Simulation summary

According to DFT-HSE06, α-Cr2O3 has a theoretical band gap of 4.55 eV. As measured, Cr2O3 (R-3c) has a band gap of 3.5 eV (eskolaite).
According to r2SCAN+D4, Ni3Sn4 (space group C2/m, #12) has an a of 12.144 angstrom, a length of lattice vector b of 4.043 angstrom, a lattice constant c of 5.183 angstrom and a β angle of 105.10 degrees. When it is measured, a = 12.214, b = 4.06, c = 5.219 Å (diffraction, on the paper's own axes).
According to DFT-r2SCAN, spinel Ga2O4Zn (space group Fd-3m, #227) has a C44 of 117 GPa and a C66 of 117 GPa.
At the DFT-HSE06 level, red bronze KMo3O9 shows a theoretical smallest direct band-gap energy Eg,dir of 1.15 eV.
According to r2SCANh, K2Sn2S5 (space group C2/c) has a theoretical smallest direct band-gap energy Eg,dir of 2.71 eV.
According to DFT-PBE, Cu3N (space group Pm-3m, #221) has an a of 3.828 angstrom. As measured, it has a = 3.817 Å (anti-ReO3).
According to DFT-r2SCAN, columbite-type Nb2NiO6 has a cohesive energy per atom of 6.39 eV/atom.
At the r2SCAN0 level, B4Y (space group P4/mbm, #127) shows an average volume per atom of 10.1 Å³ per atom. In the lab, it shows a volume of 10.16 Å³/atom (diffraction).
At the r2SCANh level, P2S6Sn2 (space group Pc, #7) shows an a of 6.586 angstrom, a length of lattice vector b of 7.585 angstrom, a lattice constant c of 11.959 angstrom and a β angle of 123.93 degrees. When it is measured, a = 9.378, b = 7.488, c = 6.513 Å (ferroelectric monoclinic Pn, Pn setting, x-ray diffraction, on the paper's own axes).
At the optB88-vdW level, Cl3Zr (space group P63/mcm, #193) shows a total magnetic moment per atom of 0.00 μ_B/atom.
According to DFT-r2SCAN, stannite Cu2CdSnSe4 (space group I-42m) has an a of 5.848 angstrom and a lattice constant c of 11.473 angstrom. Experiment gives Cu2CdSnSe4 (I-42m) a = 5.832 Å (tetragonal).
At the HISS level, CaO11Ta4 (space group P6322, #182) (at the r²SCAN equilibrium geometry) shows a theoretical band gap of 5.94 eV. Experimentally, it has a band gap of 4.5 eV (optical transmission).
At the DFT (LDA) level, AgCs2F4 (space group Cmce, #64) shows an average volume per atom of 18.9 Å³ per atom. In experiments on AgCs2F4 (I4/mmm), the volume is 21.27 Å³/atom (diffraction).
According to r2SCAN+D3, NaCl-type SbY has a bulk elastic modulus of 66 GPa. Experimentally, it has a bulk modulus of 58 GPa (synchrotron powder X-ray diffraction under pressure).
At the revPBE level, face-centered cubic Rh shows a bulk elastic modulus of 245 GPa. In experiments on it, the bulk modulus is 280.1 GPa (fcc).
According to optB88-vdW, Mn3Sn (space group P63/mmc) has an E_form of 0.11 eV/atom.